PBEsol run on rhombohedral Sc4RhPd2Ag (R-3m) finished: calculated band-gap energy = 0.00 eV
r²SCAN0 run on shortite Na2Ca2C3O9, Cl_O (site 3 of 4), 5.56% Cl substitution finished: calculated maximum bandgap in the neighbourhood of the Fermi energy = 4.702 eV, calculated highest occupied to lowest unoccupied eigenvalue gap = 4.702 eV, total magnetization of the cell = 1 Bohr magnetons, maximum local spin moment = 0.223 Bohr magnetons; vs lab value: undoped Na2Ca2C3O9 (Amm2): optical gap 6.05 eV (powder, UV cutoff edge in diffuse reflectance)